Calculated properties

Formula; Space group; System; Functional; Result; experimental value
CaCd2As2; P-3m1; -; DFT (r2SCAN); calculated bandgap 0.77 eV; -
orthorhombic Ag4 Ga4 Sr3(411) slab; Immm, #71; -; DFT (r2SCAN); WF 3.27 eV; -
cubic O8 Ti3 Zn2; P4332, #212; -; r²SCAN+U; "modulus of rigidity 56 GPa; modulus of elasticity 148 GPa"; -
orthorhombic Ba1 F6 Mg2; Pnma, #62; -; an optimally tuned hybrid (PBE-based, with a spin-orbit correction); calculated energy difference ΔEg between the smallest direct and fundamental band gaps using the optimally tuned (OT) hybrid 0.00 eV; -
orthorhombic BaFe2O4 (barium monoferrite); Cmc21, #36; -; DFT (r2SCAN); average volume per atom 15.4 Å^3/atom; volume = 15.47 Å³/atom (diffraction)
Sb4SeS2; R-3m; -; r²SCAN+rVV10; "calculated density 5.53 g/cm3; ΔE vs. competing phases 70 meV/atom; cohesive energy (E_coh) 3.01 eV atom⁻¹; density of states at the Fermi energy 0.03 per eV per atom"; -
monoclinic C3 Ti2 W2; C2/m, #12; -; Eliashberg theory (on r²SCAN's linear response, with PBEsol's spin-orbit correction); "Sommerfeld constant from r2SCAN with any spin-orbit coupling correction included 7.39 mJ/(mol K²); anisotropic Eliashberg Tc with the r2SCAN functional (incl. SOC correction, if any) 0.5 K; λe-ph 0.40; isotropic Eliashberg Tc 0.4 K; intrinsic London penetration depth from r²SCAN, with any correction for spin-orbit coupling 60 nm; superconducting coherence length in the clean limit 1033 nm"; -
tetragonal Cu1 Rh1 Zr1; P4/nmm, #129; -; DFT (r2SCAN); "mean imaginary relative permittivity ε″ due to interband transitions in the 800–2500 nm range 24.4; volume-normalized absorption cross-section of a small spherical particle in water, averaged over λ = 700–1350 nm 7.3 μm² per μm³; volume-normalized absorption cross-section of a small spherical particle in water, averaged over λ = 400–700 nm 10.1 μm² per μm³"; -
Ti2NbSi2; P4/mbm; -; DFT (r2SCAN); net magnetization 0.00 Bohr magnetons per atom; -
HfOsSi; Ima2; -; DFT (r2SCAN); "calculated density 14.13 g/cm3; ΔE vs. competing phases -115 meV/atom; cohesive energy (E_coh) 7.29 eV atom⁻¹; density of states at the Fermi energy 0.26 per eV per atom"; -
cubic trivanadium silicide; -; gap: HSE06, wavelength: 365, period: 100, width: 30, height: 150; Meep, on PBEsol; "wire-grid polarizer extinction ratio at 365 nm 35.8 dB; wire-grid polarizer transmittance at 365 nm 69 %"; -
trigonal Br2 Dy2 Ge1(0001) slab; P-3m1, #164; -; r²SCAN+rVV10; γ_surf 0.11 J m-2; -
orthorhombic Ir1 O5 Ra2; Pnma, #62; -; DFT (r2SCAN); bulk modulus K 83 GPa; -
orthorhombic Co1 P1 V1(101) slab; Pnma, #62; -; DFT (r2SCAN); γ_surf 2.50 J m-2; -
tetragonal Ge1 Mn1 O4; I41md, #109; -; hybrid DFT (HSE06); "maximum phonon frequency ω_max at Γ (HSE06, no NAC) 841 cm-1; maximum IR mode intensity calculated with HSE06 1922 km/mol per formula unit; total IR intensity per unit volume (HSE06) 127.63 km/mol per Å³; HSE06-calculated ratio of the strongest infrared line's strength to the summed strength of all lines 27 %"; -
trigonal Al3 Nb1 O14 Si2 Sr3; P321, #150; temperature: 300, mass of: Sr, mass: 40.1; Boltzmann equation in the hybrid HSE06, with Sr's mass set to 40.1; "average κL at 300 K (HSE06 BTE, one element's mass modified) 2.83 W/mK; largest principal value of the HSE06 BTE lattice thermal conductivity tensor at 300 K after mass substitution on one element 3.47 W/mK; lattice thermal conductivity along the least conductive direction at 300 K (BTE, HSE06, atomic mass of one element changed) 2.51 W/mK; κL,max/κL,min at 300 K (HSE06 phonon BTE, mass of one element altered) 1.39; isotopically pure κ_lat at 300 K (orientational average, phonon BTE, HSE06, mass substitution on one element) 2.85 W/mK; average fractional linewidth Γ/ω at T = 300 K from the HSE06 phonon BTE with a fictitious mass for one atomic species 2.11 %"; -
triclinic AgGaGeS4 (silver gallium germanium sulfide); P1, #1; -; Boltzmann equation in r²SCAN; "Wigner coherence term as a fraction of the total lattice thermal conductivity at 300 K (r2SCAN, Boltzmann transport) 59.40 %; r2SCAN Boltzmann-transport lattice thermal conductivity anisotropy (highest/lowest direction) at 300 K 1.61; smallest principal value of the lattice thermal conductivity tensor at 300 K from the Boltzmann transport equation with r²SCAN 0.28 W/mK; average relative linewidth ⟨Γ/ω⟩ at 300 K from the r2SCAN phonon Boltzmann equation 6.42 %; orientation-averaged phonon thermal conductivity at 300 K from r²SCAN Boltzmann transport calculations 0.38 W/mK"; AgGaGeS4 (Fdd2): thermal conductivity = 0.399 W/(m K) (single crystal, 298 K)
orthorhombic ordered Mg0.5Cd0.5; Pmma, #51; -; r²SCAN+rVV10, from the Fermi surface; average Drude plasma frequency 6.71 eV; -
orthorhombic Ba1 Li1 S3 Sc1; Cmcm, #63; -; DD-r²SCANH with spin-orbit coupling; calculated bandgap 2.86 eV; -
karrooite (MgTi2O5); Cmcm; -; HSE06+D3; "calculated direct band gap 4.63 eV; calculated density 3.77 g/cm3; ΔE vs. competing phases 11 meV/atom"; band gap = 3.4 eV (pseudobrookite), density = 3.66 g/cm³ (theoretical full density)
tetragonal Cr2 O6 Pd1; P42/mnm, #136; -; r²SCAN+U; "modulus of rigidity 98 GPa; modulus of elasticity 258 GPa"; -
scheelite-type BaWO4; I41/a; -; DFT (r2SCAN); lattice contribution to the thermal conductivity at 300 K, maximized over direction (Boltzmann equation, r2SCAN functional) 2.63 W/mK; -
MnCoGa; I4mm; no spin; DFT (r2SCAN); formation enthalpy 0.20 eV atom⁻¹; -
Ti8C4N; R-3m; -; linear response in r²SCAN; λe-ph 0.26; -